DFT results

| formula | space group | system | method | remark | result | lab value |
|---|---|---|---|---|---|---|
| wurtzite BeO | - | - | PBEsol | - | magnetization M 0.0 Bohr magnetons per atom | - |
| Te$_2$O$_5$ | No. 18 | - | HSE06 | - | average volume per atom 15 Å³ per atom | Te2O5 (P21): volume = 13.85 Å³/atom (diffraction) |
| ZnNi$_3$F$_8$ (zinc nickel fluoride) | No. 148 | - | r2SCAN+U | - | formation energy -2.3 eV atom⁻¹ | - |
| CsLiGa2S2Br4 | P1 | - | HSE06 | - | formation energy -1.3 eV atom⁻¹ | - |
| intermetallic BaMg$_3$Ag$_2$ (21$\bar{3}$1) surface | No. 191 | - | r2SCAN | - | E$_{surf}$ 0.7 J/m² | - |
| Dy$_4$ScS$_7$ (dysprosium scandium sulfide) | No. 12 | - | r2SCAN+rVV10, from the Fermi surface | - | mean intraband plasma frequency 2.20 eV | - |
| ordered LuInTe$_{1.6}$Se$_{0.4}$ | No. 160 | - | r2SCAN | - | formation energy -1.1 eV atom⁻¹ | - |
| Cs$_2$BiSb (cesium bismuth antimonide) | No. 19 | - | r2SCAN | - | formation energy -0.6 eV atom⁻¹ | - |
| RbYTe$_2$ (rubidium yttrium telluride) | No. 194 | (10$\bar{1}$0)-oriented surface | r2SCAN | - | ionization potential (IP) 4.3 eV | - |
| SnSb$_4$ (tin antimonide) | No. 166 | - | r2SCAN+rVV10 | - | average volume per atom 29 Å³ per atom | - |
| IrP$_2$ (iridium phosphide) | No. 43 | - | HSE06 | - | computed energy band gap 1.0 eV | IrP2 (arsenopyrite, P21/c): optical gap = 1.1 eV (single crystal, 295 K, contains 0.24 wt% Sn and 0.006 wt% Cu, optical absorption) |
| Sc$_3$SeS$_3$ | No. 8 | - | r2SCAN | - | average volume per atom 21 Å³ per atom | - |
| AcOF | No. 216 | - | r2SCAN | - | average volume per atom 18 Å³ per atom | - |
| Al$_4$Au$_3$Mg$_4$LiO$_{12}$ | No. 12 | - | r2SCAN with independent particles and HSE06's gap | - | ε$_∞$ (IPA) 4.98; theoretical maximum solar cell efficiency for a film 500 nm thick 4.1 %; α at λ = 589 nm 0.00 per μm | - |
| intermetallic LaBi$_2$ | No. 64 | - | linear response in r2SCAN | - | electron-phonon mass enhancement parameter λ at the r2SCAN level 0.34 | - |
| TiTe$_3$ (titanium telluride) | No. 11 | - | r2SCAN+rVV10 | - | incompressibility 35 GPa | - |
| ordered W$_{0.5}$Mo$_{0.5}$O$_2$H | No. 2 | - | r2SCAN+U | - | magnetization M 0.0 Bohr magnetons per atom | - |
| ordered Cd$_{0.2}$Zn$_{0.8}$O | No. 115 | - | HSE06 | - | computed energy band gap 1.7 eV | - |
| CaCu2O4 | I41/a | - | r2SCAN+U | - | computed energy band gap 1.0 eV | - |
| WSi$_2$ (tungsten silicide) | No. 21 | - | r2SCAN | - | formation energy -0.3 eV atom⁻¹ | WSi2 (I4/mmm): formation enthalpy = -91.8 kJ/mol |
| Ni$_3$Si (nickel silicide) | No. 194 | - | r2SCAN | - | formation energy -0.4 eV atom⁻¹ | Ni3Si (Pm-3m): formation enthalpy = -149.1 kJ/mol, or -0.3863 eV/atom (298 K) |
| Ni$_6$CrO$_8$ (nickel chromium oxide) | No. 225 | - | r2SCAN+U+rVV10 | the magnetic order is undecided | max. atomic moment 1.73 μ_B; spontaneous magnetization 0.16 T; energy by which FM order is favored over the best competing order -81 meV per magnetic atom | - |
| CsZr2Ti3NbO13 | P-1 | (100) surface | r2SCAN | - | ionization potential (IP) 6.1 eV | - |
| V$_4$Be$_2$C$_5$ (vanadium beryllium carbide) | No. 164 | - | linear response in r2SCAN | - | electron-phonon coupling parameter λ$_{el}$-ph 0.57 | - |
| GaCsSi7Te12 | R3 | - | HSE06 | - | average volume per atom 46 Å³ per atom | - |
| ZrSiSe | P4/nmm | - | PBEsol | - | formation energy -1.2 eV atom⁻¹ | - |
| La$_2$MnHfO$_6$ (lanthanum manganese hafnium oxide) | No. 14 | - | r2SCAN+U | - | formation energy -3.5 eV atom⁻¹ | - |
| Mg$_2$TaN$_3$ (magnesium tantalum nitride) | No. 36 | - | PBE0 | - | magnetization M 0.0 Bohr magnetons per atom | - |
| SrScSi (strontium scandium silicide) | No. 129 | - | PBEsol | - | crystallographic density D$_x$ 3.38 g/cm3; ΔE vs. competing phases 99 meV atom⁻¹; DOS at E$_F$ 1.12 per eV per atom | - |
| Pd$_2$Li$_4$GeTe | No. 115 | - | r2SCAN+rVV10 | - | CIELAB a* − b* -2.0 | - |
| MgTi$_2$N$_3$ (magnesium titanium nitride) | No. 71 | - | r2SCAN, with independent particles | - | film extinction coefficient at 248 nm 1.69; n (film, λ = 248 nm) 2.51 | - |
| MgZn2-type Re$_2$Tb | - | - | r2SCAN, from the optical spectrum | - | ħω_p (Drude) 3.96 eV | - |